r²SCAN+U predicts that monoclinic CrAuO₄ (space group P2₁/m, monoclinic) has a formation enthalpy of -1.05 eV per atom.

r²SCAN+U gives MnAm(SeO3)2Cl (space group P-1) a formation enthalpy of -1.78 eV per atom.

r²SCAN+rVV10 predicts that orthorhombic Tl₂LiNaCl₄ (space group Imma, orthorhombic) has a formation enthalpy of -1.61 eV per atom.

r²SCAN+rVV10 gives K2BeSnS4 (space group I-4) a formation enthalpy of -1.11 eV per atom.

r²SCAN gives Ba2SrMg2 (space group Cmmm) a formation enthalpy of -0.01 eV per atom.

r²SCAN+rVV10 predicts that rhombohedral Tl₂AtBr (space group R3̄m, rhombohedral) has a formation enthalpy of -0.74 eV per atom.

r²SCAN gives triclinic CuPbTl₂F₆ (space group P1̄, triclinic) a formation enthalpy of -2.06 eV per atom.

r²SCAN gives monoclinic Au₂PdIrBa₈ (space group P2/m, monoclinic) a formation enthalpy of -0.47 eV per atom.

r²SCAN+rVV10 gives trigonal InScMgI₆ (space group P312, trigonal) a formation enthalpy of -1.11 eV per atom.

r²SCAN+rVV10 gives tetragonal Bi₂Yb₂RbCs (space group P4mm, tetragonal) a formation enthalpy of -0.82 eV per atom.

r²SCAN gives hexagonal Ga₃Zr₄ (space group P6/mmm, hexagonal) a formation enthalpy of -0.59 eV per atom.

r²SCAN+rVV10 gives triclinic CNS₃BrAsF₆ (space group P1̄, triclinic) a formation enthalpy of -1.20 eV per atom.

r²SCAN predicts that tetragonal Ir₅HfSc₂B₂ (space group P4/mbm, tetragonal) has a formation enthalpy of -0.96 eV per atom.

r²SCAN+rVV10 gives alpha-oxalic acid (C₂H₂O₄) a formation enthalpy of -1.08 eV per atom. When it is measured, the formation enthalpy is -829 kJ/mol (powder, 298.15 K, solution calorimetry).

r²SCAN predicts that orthorhombic AgNiSr₂As₄ (space group Amm2, orthorhombic) has a formation enthalpy of -0.69 eV per atom.

r²SCAN+rVV10 predicts that Ca2ScZrBi4 (space group P2/m) has a formation enthalpy of -0.80 eV per atom.

r²SCAN gives HfPdZnAl (space group F-43m) a formation enthalpy of -0.55 eV per atom.

r²SCAN predicts that Na2Ga2SiS6 (space group Fdd2) has a formation enthalpy of -1.07 eV per atom.

r²SCAN predicts that cubic WCu₃Se₄ (space group P4̄3m, cubic) has a formation enthalpy of -0.28 eV per atom.

r²SCAN+rVV10 gives orthorhombic CH₅BN₂S (space group Pnma, orthorhombic) a formation enthalpy of -0.26 eV per atom.

r²SCAN predicts that trigonal V₂RbTeO₈ (space group P3̄, trigonal) has a formation enthalpy of -2.04 eV per atom.

r²SCAN gives NaYb2OsO6 (space group Pmn21) a formation enthalpy of -2.44 eV per atom.

r²SCAN+rVV10 predicts that cubic OsTh₆Cl₁₅ (space group Im3̄m, cubic) has a formation enthalpy of -2.25 eV per atom.

r²SCAN+rVV10 predicts that Sr6SbS4 (space group Cmcm) has a formation enthalpy of -2.06 eV per atom.

r²SCAN+rVV10 predicts that C38H30N2O2 (space group P-1) has a formation enthalpy of -0.01 eV per atom.

r²SCAN predicts that orthorhombic Ni₅Ti₃ (space group Ibam, orthorhombic) has a formation enthalpy of -0.39 eV per atom.

r²SCAN predicts that orthorhombic Al₃WNb₁₂ (space group Pmmm, orthorhombic) has a formation enthalpy of -0.19 eV per atom.

r²SCAN+rVV10 predicts that triclinic Ta₄Co₃Se₁₂ (space group P1̄, triclinic) has a formation enthalpy of -0.74 eV per atom.

r²SCAN predicts that Ag6W3O8(TeO3)4 (space group C2/c) has a formation enthalpy of -1.29 eV per atom.

r²SCAN+rVV10 gives orthorhombic PuNa₂Br₅ (space group Cmcm, orthorhombic) a formation enthalpy of -1.79 eV per atom.

r²SCAN predicts that epsilon-silver vanadium oxide has a formation enthalpy of -2.12 eV per atom.

r²SCAN gives monoclinic HgGd₂C₂ (space group C2/c, monoclinic) a formation enthalpy of -0.43 eV per atom.